First-principles data

Q: What does r2SCAN meta-GGA give for Li2Al (C2/m)?
A: The DOS within ~0.2 eV of EF is 0.287 states/eV per atom.

Measurements on Li (Im-3m) find a plasma energy of 6.4 eV (Drude fit to optical data).
Q: What does OFR2 give for bcc lithium metal?
A: The DOS within ~0.2 eV of EF is 0.470 states/eV per atom, the avg. Fermi velocity vF is 8.507 10⁵ m/s, the unscreened plasma energy averaged over polarisation directions is 6.832 eV and the ⟨ρλ⟩ (orientational average) is 9.248 10⁻¹⁶ Ω m².

Q: What does HSE06 hybrid DFT give for LiCu2Ge (Fm-3m)?
A: The DOS within ~0.2 eV of EF is 0.194 states/eV per atom and the avg. Fermi velocity vF is 12.93 10⁵ m/s.

Q: What does r2SCAN meta-GGA give for Zr2LiAu (P4/mmm) (lattice fixed to that of Zr2PdAu)?
A: The DOS within ~0.2 eV of EF is 0.986 states/eV per atom and the avg. Fermi velocity vF is 3.788 10⁵ m/s.

Task: estimate the WC result for Nb4C2SiSn (P-6m2).
Answer: DOS within ~0.2 eV of EF 0.503 states/eV per atom

Q: What does DFT (PBEsol) give for RuPtO4 (Cmmm) (-2.4% equibiaxial strain in (001))?
A: The DOS within ~0.2 eV of EF is 0.623 states/eV per atom, the strain energy per atom is 15.69 meV/atom and the mean in-plane stress σ∥ (positive = tensile) is -10.25 GPa.

Q: What does DFT (PBEsol) give for Ta4GeSi (I422) (lattice fixed to that of Hf4GeSi)?
A: The DOS within ~0.2 eV of EF is 0.627 states/eV per atom, the unscreened plasma energy averaged over polarisation directions is 3.237 eV, the intraband plasma energy for polarisation parallel to the basal plane is 2.883 eV, the c-axis Drude plasma frequency is 3.848 eV, the ⟨ρλ⟩ (orientational average) is 17.92 10⁻¹⁶ Ω m² and the basal-plane resistivity scaling figure of merit (ρ0λ) is 20.93 10⁻¹⁶ Ω m².

Task: estimate the r2SCAN-L result for SbSO (I4/mmm) (-2% strain applied along the [110] axis).
Answer: DOS within ~0.2 eV of EF 0.063 states/eV per atom